Computed values

orthorhombic Be2ZnPo3 (No. 43)
functional: r2SCAN meta-GGA
bulk modulus K: 48 GPa

BaOsIrB2 (Cccm)
functional: r2SCAN meta-GGA
bulk modulus K: 102 GPa

orthorhombic ZnZrN2 (No. 26)
functional: r2SCAN meta-GGA
bulk modulus K: 144 GPa

rhombohedral Sc3Mg10N2 (No. 166)
functional: r2SCAN meta-GGA
bulk modulus K: 56 GPa

rhombohedral NaLi3Cu2Sn2 (No. 160)
functional: r2SCAN meta-GGA
bulk modulus K: 50 GPa

orthorhombic TlCdAsSe3 (No. 31)
functional: r2SCAN meta-GGA
bulk modulus K: 18 GPa

cubic Li2NiCuH6 (No. 225)
functional: r2SCAN meta-GGA
bulk modulus K: 84 GPa

hexagonal Hf3Ti2GeB8 (No. 187)
functional: DFT (PBEsol)
bulk modulus K: 227 GPa

monoclinic LiIn3GaP3TeS (No. 5)
functional: r2SCAN+rVV10
bulk modulus K: 54 GPa

tetragonal VMoO5 (No. 85)
functional: r2SCAN+U+rVV10
bulk modulus K: 38 GPa

trigonal Tl2Zn3Te4 (No. 164)
functional: r2SCAN meta-GGA
bulk modulus K: 31 GPa

tetragonal CuAuAl4 (No. 123)
functional: r2SCAN meta-GGA
bulk modulus K: 112 GPa

AuSbTe (P-1)
functional: r2SCAN+rVV10
bulk modulus K: 35 GPa

orthorhombic MnB4 (No. 71)
functional: r2SCAN meta-GGA
bulk modulus K: 284 GPa
lab value: MnB4 (monoclinic, Peierls-distorted, P21/c): bulk modulus 254 GPa (synchrotron powder X-ray diffraction in diamond anvil cell)

triclinic Lu7BiMo4O24 (No. 1)
functional: r2SCAN+U
bulk modulus K: 125 GPa

monoclinic Cs2HgZn2SiTe6 (No. 15)
functional: r2SCAN+rVV10
bulk modulus K: 24 GPa

tetragonal CsHTe (No. 87)
functional: r2SCAN+rVV10
bulk modulus K: 13 GPa

monoclinic YMg3Rh (No. 11)
functional: r2SCAN meta-GGA
bulk modulus K: 56 GPa

ZrN (P63/mmc)
functional: DFT (PBEsol)
bulk modulus K: 267 GPa
lab value: ZrN (cubic rocksalt, Fm-3m): bulk modulus 249 GPa

rhombohedral PbHf(BO3)2 (No. 148)
functional: r2SCAN meta-GGA
bulk modulus K: 116 GPa

tetragonal HfTa6Mo5 (No. 123)
functional: DFT (PBEsol)
bulk modulus K: 218 GPa

monoclinic GeIrS (No. 14)
functional: r2SCAN+rVV10
bulk modulus K: 172 GPa

Fe3N (C2221)
functional: r2SCAN meta-GGA
bulk modulus K: 171 GPa
lab value: Fe3N (ε, P6322): bulk modulus 172 GPa

stannite Ag2ZnGeS4
functional: r2SCAN meta-GGA
bulk modulus K: 66 GPa